When zinc-blende ZnSe (space group F-43m) is calculated with DFT (r2SCAN), the atomic volume is 22.7 A^3/atom. In the lab, it shows a volume of 22.76 Å³/atom (diffraction).

When Cu4CdSrO6 (space group Pmm2, no. 25) ((001)-plane biaxial strain: +3.6%) is calculated with DFT (r2SCAN), the atomic volume is 12.9 A^3/atom.

We ran PBEsol+D3(BJ) on AlIn2BN4 (space group I-4, no. 82) ([110] axis strained uniaxially by -1%) and found that its atomic volume is 11.0 A^3/atom.

When ScSrBa2 (space group P4mm, no. 99) is calculated with r2SCAN+SOC, the atomic volume is 49.5 A^3/atom.

When Pd3In (space group Pm-3m) is calculated with DFT-PBEsol, the atomic volume is 15.6 A^3/atom.

When Ga3In3Sb2As4 (space group Cm, no. 8) is calculated with DFT (r2SCAN), the atomic volume is 27.5 A^3/atom.

When Nb3Ta2Mo2 (space group R-3m) is calculated with DFT-PBEsol, the atomic volume is 16.8 A^3/atom.

We ran DFT-PBEsol on Pb6SSe5 (space group C2/m, no. 12) ((100)-plane biaxial strain: +1%) and found that its atomic volume is 28.2 A^3/atom.

When RhKSe2 (space group R-3m, no. 166) is calculated with DFT (r2SCAN), the atomic volume is 22.9 A^3/atom.

We ran HISS+SOC on InZnScLu (space group I4/mmm, no. 139) ((110)-plane biaxial strain: -1.5%) and found that its atomic volume is 21.5 A^3/atom.

When VSrF6 (space group R-3m, no. 166) ((11-20)-plane biaxial strain: -1%) is calculated with hybrid DFT (HSE06), the atomic volume is 12.9 A^3/atom.

We ran PET-OMat-S (machine-learned potential) on HgCd3S4 (space group P-43m, no. 215) and found that its atomic volume is 26.3 A^3/atom.

We ran r2SCAN+rVV10 on Ga4SeTe5 (space group R-3m, no. 166) and found that its atomic volume is 26.1 A^3/atom.

When Ni4GeSi (space group P4/mmm, no. 123) is calculated with r2SCAN+rVV10, the atomic volume is 12.5 A^3/atom.

We ran PET-MAD-S 1.6 (machine-learned potential) on Al2GaP2Sb (space group I-4m2, no. 119) and found that its atomic volume is 23.1 A^3/atom.

When Ag8Cu (space group I4/mmm, no. 139) is calculated with GFN1-xTB (tight binding), the atomic volume is 18.4 A^3/atom.

When Ga2Ti6O (space group Fm-3m, no. 225) is calculated with hybrid DFT (HSE06), the atomic volume is 14.6 A^3/atom.

We ran hybrid DFT (HSE06) on Ti4CSb2P (space group P-3m1, no. 164) and found that its atomic volume is 16.0 A^3/atom.

We ran r2SCAN+D3(BJ) on Zn4HgSTe4 (space group R3m, no. 160) ([1-100] axis strained uniaxially by +1%) and found that its atomic volume is 27.6 A^3/atom.

We ran MACE-MPA-0 (machine-learned potential) on Ga2AlP2Bi (space group Imm2, no. 44) and found that its atomic volume is 24.3 A^3/atom.

When SnKFI2 (space group P2_1/m, no. 11) ((001)-plane biaxial strain: +1.5%) is calculated with r2SCAN+D3(BJ), the atomic volume is 32.3 A^3/atom.

We ran r2SCAN+D3(BJ) on Pt3Au (space group I4/mmm, no. 139) and found that its atomic volume is 15.6 A^3/atom.

When K2ScSbTe3S (space group Pm) (-1.2% uniaxial strain along [001]) is calculated with DFT (r2SCAN), the atomic volume is 31.9 A^3/atom.

We ran hybrid DFT (HSE06) on InY5N6 (space group P2/m, no. 10) and found that its atomic volume is 14.2 A^3/atom.